Computed values

optPBE-vdW gives Sb4Se3 [R-3m] a stiffness matrix element C44 of 21.74 GPa and a Hill-averaged Poisson ratio of 0.253. PET-OMAD-S (machine-learned potential) predicts that tetragonal In₃AlBa [No. 107] has a stiffness matrix element C44 of 19.74 GPa, a Hill-averaged Poisson ratio of 0.316, a longitudinal sound speed in the polycrystalline material of 3.207 km s⁻¹, a transverse elastic wave velocity in the polycrystal of 1.664 km s⁻¹ and a Debye temperature derived from elastic moduli of 183.9 K. PET-OMAD-S (machine-learned potential) gives rhombohedral Ga₅In₂P₇ [No. 160] a stiffness matrix element C44 of 32.35 GPa, a Hill-averaged Poisson ratio of 0.280, a Vickers hardness (empirical model) of 5.685 GPa, a longitudinal sound speed in the polycrystalline material of 5.310 km s⁻¹, a transverse elastic wave velocity in the polycrystal of 2.936 km s⁻¹ and a Debye temperature derived from elastic moduli of 349.8 K. DFT-PBEsol gives α-GeTe a stiffness matrix element C44 of 42.13 GPa, a Hill-averaged Poisson ratio of 0.198, a longitudinal sound speed in the polycrystalline material of 3.768 km s⁻¹, a transverse elastic wave velocity in the polycrystal of 2.312 km s⁻¹ and a Debye temperature derived from elastic moduli of 256.4 K. Experimentally, it has a Poisson's ratio of 0.27 (resonant ultrasound spectroscopy at room temperature), a longitudinal speed of sound of 2.98 km/s (polycrystal, 300 K, resonant ultrasound), a transverse speed of sound of 1.8 km/s (polycrystal, resonant ultrasound spectroscopy) and a Debye temperature of 205 K (trigonal, distorted NaCl, calorimetric, 3-D Debye fit to heat capacity, 50 K to room temperature).